compound & space group & case & expt. & method & result \\
\hline
monoclinic Ni$_{3}$InP$_{5}$ & P2/m, monoclinic & spin-restricted & - & r2SCAN+rVV10 & formation energy -0.32 eV per atom \\
orthorhombic Bi$_{2}$Se$_{3}$ & Fddd, orthorhombic & - & Bi2Se3 (trigonal layered, R-3m): band gap 0.2 eV (optical measurement) & hybrid DFT (HSE06) & theoretical band gap 1.03 eV \\
rhombohedral CuTaO$_{3}$ & R$\bar{3}$c, rhombohedral & - & - & r2SCAN+U & density 8.78 g/cm³ \\
rocksalt-derived Mg$_{2}$NbN$_{3}$ & C2/m, monoclinic & (131) facet & - & DFT (r2SCAN) & surface energy 1.18 J/m² \\
orthorhombic Na$_{4}$MgWO$_{6}$ & Fdd2, orthorhombic & (010) facet & - & r2SCAN+rVV10 & ionization energy 4.17 eV \\
Co2Be & I4/mmm & - & - & DFT (r2SCAN) & largest atomic moment 1.54 μB; magnetisation 1.14 T; size of the spin polarisation at Fermi level 35 %; lead of parallel spins over the best other order 27 meV per magnetic atom \\
TiP-type HfAs & P63/mmc & - & - & DFT (r2SCAN) & shear modulus 72 GPa; Young's modulus 184 GPa \\
ScZn2Ga & P3 & no spin & - & DFT (r2SCAN) & formation energy -0.43 eV per atom \\